r2SCAN gives Cr3Ge [Fm-3m] (under biaxial strain of -0.5% in the (111) plane) a N(E) within ~0.2 eV of E_F of 0.626 states/eV per atom, a mean Fermi speed of 2.395 10⁵ m/s, a spin polarization near the Fermi level of -98.36 %, a max. atomic spin moment m_s of 2.813 μ_B, a m_L (most magnetic element) of -0.003 μ_B and an E(ε) − E(0) of 0.473 meV atom⁻¹. HSE06 predicts that Ga2AlN3 [C222] has a calculated energy band gap of 3.83 eV. Experiment gives Ga2AlN3 (alloy, P63mc) a band gap of 4.09 eV (film, photoluminescence peak).